Simulation summary

## Mg2Ge3ZnS6 (P2/m), at 9 GPa
r2SCAN results
maximum first-shell bond length around sulfur: 2.571 Å
volume change: -9.341 %

## Ta3NbSn2Se12 (P1)
PBEsol results
remark: doubtful: the gap is so narrow that the bands may be crossed or inverted
calculated band-gap energy: 0.08 eV

## CH₄N₂O (No. 62)
M06-HF results
calculated band-gap energy: 12.45 eV

## Ti3VMo4Pd4 (P-1)
HSE06 results
remark: doubtful: it includes the strain energy of another functional's geometry
formation energy: -0.42 eV atom⁻¹

## CdMg₇O₈ (No. 166), with the lattice vectors of Mg₇ZnO₈
LDA results
calculated band-gap energy: 2.77 eV

## C₁₀H₄N₂S₂ (No. 2), 2 GPa
rVV10 results
lowest Γ-point phonon frequency excluding acoustic modes (imaginary reported as negative): 68.83 cm⁻¹

## C₈H₉NOS (No. 2), 1.5 GPa
r²SCAN+D3(BJ) results
direction-averaged hole mass m_h (harmonic mean): 2.269 m_e

## wolframite-type NiO₄W
HSEsol results
maximum spin magnetic moment on a single atom: 1.718 μ_B
lab value: ordered moment = 2.25 μB (for Ni, by neutron diffraction, on a single crystal)

## rokühnite (Cl₂FeH₄O₂), -1.5% [001] uniaxial strain
r2SCAN results
volume: 12.2 Å³ per atom
lab value: unstrained Cl2FeH4O2 (C2/m): volume = 12.06 Å³/atom (diffraction)

## Hf₅Se₄ (No. 87)
HSE06 results
calculated band-gap energy: 0.00 eV

## TaW2Mo8 (C2/m)
r²SCAN+rVV10 results
formation energy: -0.06 eV atom⁻¹

## AsSc₄Se₃ (No. 65), +3% strain along the [010] axis, no transverse cell relaxation
HLE17 results
average DOS within approximately ±0.2 eV of the Fermi level: 0.666 states/eV per atom

## AlIn₂Mn₅ (No. 139)
PBEsol results
elastic constant C44: 96.66 GPa
VRH Poisson's ratio: 0.292
aggregate compressional wave velocity V_P: 5.407 km s⁻¹
transverse acoustic velocity v_T in polycrystalline form: 2.931 km s⁻¹
elastic Debye temperature θ_D: 405.9 K

## Mo₂S₂SeTe, 2D sheet, in-plane ε_xx = ε_yy = +1.6%
Stillinger-Weber (force field) results
strain-induced change in total energy: 5.660 meV atom⁻¹
average in-plane stress (tensile positive): 1.755 N/m

## Ti5TaSb2 (P-4m2), -2% uniaxial strain along [001]
MS2 results
remark: doubtful: the average over energy may be far from the value at the Fermi level itself, and can even change the other way
average DOS within approximately ±0.2 eV of the Fermi level: 1.504 states/eV per atom

## F₆MoSb (No. 148)
MGGAC results
direction-averaged hole mass m_h (harmonic mean): 2.894 m_e
maximum spin magnetic moment on a single atom: 2.616 μ_B

## Cl₆Cs₂NaSc double perovskite (No. 225), under biaxial strain of -1% in the (001) plane
r2SCAN results
calculated band-gap energy: 4.38 eV

## UFeGa5 (P4/mmm)
PBEsol results
volume: 16.6 Å³ per atom

## C₁₆H₈Te₃ (No. 19)
r²SCAN+D3(BJ) results
remark: doubtful
m_e*: 4.21 m_e

## ScInAl2O6 (P-3m1)
SevenNet-l3i5+D3(BJ) (machine-learned potential) results
formation energy: -2.85 eV atom⁻¹

## GaRh (No. 198), under biaxial strain of +1% in the (001) plane
r2SCAN results
crystal density: 10.10 g/cc
average nearest-neighbor distance: 2.522 Å
shortest bond length from Ga to its first coordination sphere: 2.522 Å
maximum first-shell bond length around gallium: 3.017 Å
ε_zz (z normal to the (001) plane): -0.951 %

## CaCo₂O₃ (No. 65)
PBEsol results
remark: doubtful
formation energy: -1.51 eV atom⁻¹

## AgBiCuO₃ (No. 7)
PBEsol results
remark: doubtful: the gap is so narrow that the bands may be crossed or inverted
calculated band-gap energy: 0.05 eV

## Cu (No. 225)
PET-OMat-S (machine-learned potential) results
G_H: 48.92 GPa
VRH-averaged elastic modulus E: 131.9 GPa
elastic constant C11: 177.9 GPa
elastic constant C12: 128.9 GPa
elastic constant C44: 77.51 GPa
VRH Poisson's ratio: 0.349
lab value: shear modulus = 44 GPa (approximate value), Young's modulus = 129.8 GPa (isotropic), C11 = 170 GPa (fcc, single crystal, 298 K), C12 = 121.4 GPa (single crystal, 300 K), C44 = 75.4 GPa (at room temperature, by averaging published measurements, on single crystals), Poisson's ratio = 0.36 (298 K)

## Ca₂O₄Sn (No. 139)
MGGAC results
calculated band-gap energy: 4.19 eV
lab value: Ca2O4Sn (Pbam): band gap = 5.05 eV

## Ag₂Al₄Cu (No. 160), under biaxial strain of -1% in the (0001) plane
EAM (force field) results
remark: doubtful: it relaxed to a cell whose proportions differ from the given one's by over 8%
volume: 15.9 Å³ per atom

## Bi₄Se₃Te₃ (No. 160), +1.6% [112̄0] uniaxial strain
r²SCAN+D3(BJ) results
strain-induced change in total energy: 1.462 meV atom⁻¹
uniaxial tensile stress (negative in compression): 0.927 GPa

## Co₃Mo (No. 166)
BEEF-vdW results
net magnetization: 0.24 μ_B/atom

## La3NbO7 (Pnma)
mBEEF results
calculated E_g (direct): 3.456 eV

## La2NiAlO6 (R-3), spins alternating (10-11) planes
r2SCAN results
volume: 11.2 Å³ per atom

## O₃RuSr (No. 186), 10 GPa
HSE06 results
volume: 12.2 Å³ per atom
lab value: O3RuSr (Pnma) at ambient pressure: volume = 12.08 Å³/atom (diffraction)

## Al₆CoCu₂Ir (No. 164), P3̄m1 chemical order, 0% hetero-pairs
r2SCAN results
calculated band-gap energy: 0.00 eV